First-principles data

When YScF₆ [P3̄m1] is calculated with GGA-PBE, the volume per atom is 13.7 Å³ per atom.
We ran GGA-PBEsol on Hg2SeTe [P3m1] and found that its volume per atom is 31.8 Å³ per atom.
We ran PET-OMat-S (machine-learned potential) on La₂PtO₄ [I4/mmm] and found that its volume per atom is 15.2 Å³ per atom.
When Cu₃Sn [Pmmn] is calculated with MACE-MPA-0 (machine-learned potential), the volume per atom is 14.4 Å³ per atom. Experimentally, Cu3Sn (Pmmn) has a volume of 14.05 Å³/atom (diffraction).